{"compound": "Al3Sc2Y2N7", "space_group": "R-3m, rhombohedral", "method": "DFT (LDA)", "calculated bandgap [eV]": 0.2}
{"compound": "ilmenite-type zinc metastannate", "method": "DFT (LDA)", "remark": "doubtful", "hole effective mass (harmonic mean over directions) [mₑ]": 2.495}
{"compound": "NiRuSi4", "space_group": "R-3m, rhombohedral", "method": "DFT-r2SCAN", "D(E) averaged from about 0.2 eV below to about 0.2 eV above E_F [states/eV per atom]": 0.322}
{"compound": "GaSc5InN7", "space_group": "Cm, monoclinic", "method": "DFT (LDA)", "calculated minimum direct energy gap [eV]": 1.058}
{"compound": "ordered In0.75Ga0.25N", "space_group": "P-43m, cubic", "method": "DFT-PBEsol", "E_form [eV atom⁻¹]": -0.1}
{"compound": "ordered ZnSn0.25Ge0.25Si0.5N2", "space_group": "P1, triclinic", "method": "PBE+D3", "average electron effective mass [mₑ]": 0.24}
{"compound": "Hf3TiN4", "space_group": "R-3m", "system": "+2.4% biaxial strain in the (10-10) plane, other dimensions held", "method": "DFT-PBEsol", "D(E) averaged from about 0.2 eV below to about 0.2 eV above E_F [states/eV per atom]": 0.331, "E_strain [meV per atom]": 25.46, "average in-plane stress (σ_xx + σ_yy)/2 (tensile > 0) [GPa]": 14.51}
{"compound": "Ga2InN3", "space_group": "P3m1, trigonal", "method": "HSE06@PBE", "calculated bandgap [eV]": 1.5}
{"compound": "Mn3CdSe4", "space_group": "P-3m1, trigonal", "system": "under 1.5 GPa", "method": "RPBE", "magnetic moment [μ_B/atom]": 0.6}
{"compound": "In2GaAlP4", "space_group": "P-4m2", "system": "+1% biaxial strain in the (001) plane", "method": "GFN1-xTB (tight binding)", "E_strain [meV per atom]": 1.313, "average in-plane stress (σ_xx + σ_yy)/2 (tensile > 0) [GPa]": 0.871}
{"compound": "CdZnO2", "space_group": "R3m", "system": "+2% biaxial strain in the (0001) plane, other dimensions held", "method": "PET-OMat-S (machine-learned potential)", "E_strain [meV per atom]": 7.555, "average in-plane stress (σ_xx + σ_yy)/2 (tensile > 0) [GPa]": 3.989}
{"compound": "ordered AlP0.75As0.25", "space_group": "R3m, rhombohedral", "method": "DFT-PBEsol", "a-axis length [Å]": 3.905, "c [Å]": 76.52, "crystallographic density D_x [g/cm³]": 2.719, "⟨d_NN⟩ [Å]": 2.378, "distance from aluminum to the closest atom in its first coordination shell [Å]": 2.368, "distance from aluminum to the furthest atom in its first coordination sphere [Å]": 2.454}
{"compound": "ordered SrHf0.5Ti0.5O3", "space_group": "Pmm2, orthorhombic", "method": "DFT-PBEsol", "hole effective mass (harmonic mean over directions) [mₑ]": 1.354}
{"compound": "GeScSbS4", "space_group": "R3m, rhombohedral", "method": "rVV10", "atomic volume [A^3/atom]": 23}
{"compound": "Al3GaIn2N6", "space_group": "P3m1, trigonal", "method": "PET-OMAD-S+D3(BJ) (machine-learned potential)", "lowest optical-branch frequency at the BZ center (negative for an imaginary mode) [cm⁻¹]": 82.76}
{"compound": "rock-salt niobium carbide", "space_group": "Fm-3m, cubic", "system": "-2.4% biaxial (001) strain at constant perpendicular cell length", "method": "DFT-PBEsol", "D(E) averaged from about 0.2 eV below to about 0.2 eV above E_F [states/eV per atom]": 0.340, "average electron speed at the Fermi level [10⁵ m/s]": 8.503, "E_strain [meV per atom]": 37.52, "average in-plane stress (σ_xx + σ_yy)/2 (tensile > 0) [GPa]": -23.54}
{"compound": "L10 NiFe", "space_group": "P4/mmm, tetragonal", "method": "LAK", "D(E) averaged from about 0.2 eV below to about 0.2 eV above E_F [states/eV per atom]": 0.678, "average electron speed at the Fermi level [10⁵ m/s]": 4.514, "spin polarisation in the vicinity of the Fermi level [%]": -65.81, "largest on-site spin moment [μB]": 3.095, "observed": "NiFe (alloy, Fm-3m): ordered moment = 2.6 μB (for Fe, neutron diffuse scattering)"}
{"compound": "L10 iron platinum", "system": "(001) plane strained biaxially by +1.5%", "method": "MEAM (force field)", "remark": "without LO-TO splitting", "highest-frequency Γ mode without LO–TO splitting [cm⁻¹]": 231}
{"compound": "ordered AgTa0.5Nb0.5O3", "space_group": "R-3, rhombohedral", "method": "HSE06@PBE", "calculated bandgap [eV]": 3.5}
{"compound": "C40 tantalum disilicide", "system": "uniaxial strain ∥ [1-100]: -3%", "method": "DFT-PBEsol", "atomic volume [A^3/atom]": 14, "observed": "unstrained TaSi2 (P6422): volume = 14.47 Å³/atom (diffraction)"}
{"compound": "BiGaInCl", "space_group": "P63mc, hexagonal", "method": "HSE06@PBE", "calculated bandgap [eV]": 0.1}
{"compound": "Al3Ag2Co", "space_group": "P3m1, trigonal", "system": "antiferromagnetic order between adjacent (10-10) planes", "method": "DFT-PBEsol", "magnetic moment [μ_B/atom]": 0.0}
{"compound": "AlFe3H", "space_group": "Pm-3m, cubic", "method": "DFT-PBEsol", "crystallographic density D_x [g/cm³]": 6.753, "⟨d_NN⟩ [Å]": 1.969, "a-axis length [Å]": 3.636, "H-site bond length averaged over the 6 nearest neighbours [Å]": 1.818}
{"compound": "WNbO4", "space_group": "Pmn21, orthorhombic", "method": "PET-MAD-S 1.6 (machine-learned potential)", "atomic volume [A^3/atom]": 11}
{"compound": "VMn2SbS5", "system": "2D form", "method": "MS2", "remark": "doubtful", "workfunction [eV]": 5.7}
{"compound": "Ni6CoMn", "space_group": "C2/m, monoclinic", "system": "+1% biaxial (001) strain at constant perpendicular cell length", "method": "DFT-PBEsol", "magnetic moment [μ_B/atom]": 1.1}
{"compound": "AlRu2Mo", "space_group": "Fm-3m, cubic", "method": "DFT-PBEsol", "B_0 [GPa]": 266}
{"compound": "ordered Mo0.5W0.5O3", "space_group": "P4mm, tetragonal", "system": "uniaxial strain ∥ [100]: +1.5%", "method": "DFT-PBEsol", "E_strain [meV per atom]": 1.966, "axial stress under uniaxial loading (tensile positive) [GPa]": 3.193}
{"compound": "Pd2AuGe", "space_group": "Fm-3m, cubic", "method": "DFT-r2SCAN", "D(E) averaged from about 0.2 eV below to about 0.2 eV above E_F [states/eV per atom]": 0.529, "average electron speed at the Fermi level [10⁵ m/s]": 6.978}
{"compound": "NbZrC2", "space_group": "P-6m2, hexagonal", "method": "DFT-PBE", "calculated bandgap [eV]": 0.0}
{"compound": "HfZr2O6", "space_group": "P-3m1, trigonal", "system": "under 2.5 GPa", "method": "DFT-PBE", "atomic volume [A^3/atom]": 11}
{"compound": "GaAl3AsSb3", "space_group": "Cm", "system": "+2% biaxial strain in the (100) plane, other dimensions held", "method": "DFT-PBEsol", "⟨d_NN⟩ [Å]": 2.598, "distance from aluminum to the closest atom in its first coordination shell [Å]": 2.492, "distance from aluminum to the furthest atom in its first coordination sphere [Å]": 2.752}